Q: What does MACE-MPA-0 (machine-learned potential) give for LaScAl₂O₆ (Imm2)?
A: The cell volume per atom is 10.5 Å^3/atom.

Q: What does PET-OMat-S (machine-learned potential) give for ordered In₀.₈₇₅Ga₀.₁₂₅As₀.₇₅Sb₀.₂₅ (Pm)?
A: The cell volume per atom is 30.5 Å^3/atom.

Q: What does r2SCAN+D3(BJ) give for magnesium germanium arsenide (MgGeAs₂) (Pna2₁)?
A: The cell volume per atom is 24.3 Å^3/atom.

Task: estimate the r²SCAN result for PtMnSi (F-43m).
Answer: cell volume per atom 16.5 Å^3/atom

Q: What does PBE+U give for Sr4MgV3O12 (P1)?
A: The cell volume per atom is 12.2 Å^3/atom.

Q: What does GGA-PBEsol give for ordered PbSe₀.₆Te₀.₄ (C2/m) (under biaxial strain of -1.6% in the (0001) plane)?
A: The cell volume per atom is 29.9 Å^3/atom.

Q: What does BLYP give for CaMgOS (P2₁/m) (ordered Pm structure with 50% unlike-atom pairs)?
A: The cell volume per atom is 16.6 Å^3/atom.

Task: estimate the MACE-MPA-0 (machine-learned potential) result for ordered K₀.₅Li₀.₅NbO₃ (R3).
Answer: cell volume per atom 15.1 Å^3/atom

Q: What does GGA-PBEsol give for TaMoIr3Co3 (Amm2)?
A: The cell volume per atom is 13.1 Å^3/atom.

Task: estimate the GFN1-xTB (tight binding) result for GaAl₅As₆ (Cm) (uniaxial [100] strain of -1%).
Answer: cell volume per atom 22.0 Å^3/atom

Q: What does MACE-MPA-0 (machine-learned potential) give for Mg4MnO5 (R-3m)?
A: The cell volume per atom is 10.1 Å^3/atom.

Task: estimate the GFN1-xTB (tight binding) result for SnSi₅Ge₆ (Pmm2).
Answer: cell volume per atom 23.8 Å^3/atom

Q: What does GGA-PBE give for CsTiBr₃ (P6₃/mmc) (uniaxial [11̄00] strain of +3%)?
A: The cell volume per atom is 33.8 Å^3/atom.
In experiments on unstrained CsTiBr3 (P63/mmc), the volume is 32.27 Å³/atom (diffraction).

Q: What does GGA-PBE give for RhIrAl₂ (P4/mmm)?
A: The cell volume per atom is 13.6 Å^3/atom.

Task: estimate the SevenNet-l3i5 (machine-learned potential) result for post-perovskite calcium iridate (under biaxial strain of +0.8% in the (001) plane).
Answer: cell volume per atom 11.8 Å^3/atom
Measurements on unstrained CaIrO3 (Cmcm) find a volume of 11.31 Å³/atom (293 K, diffraction).

Task: estimate the GGA-PBE result for DyCo₁₂B₆ (R3̄m).
Answer: cell volume per atom 9.9 Å^3/atom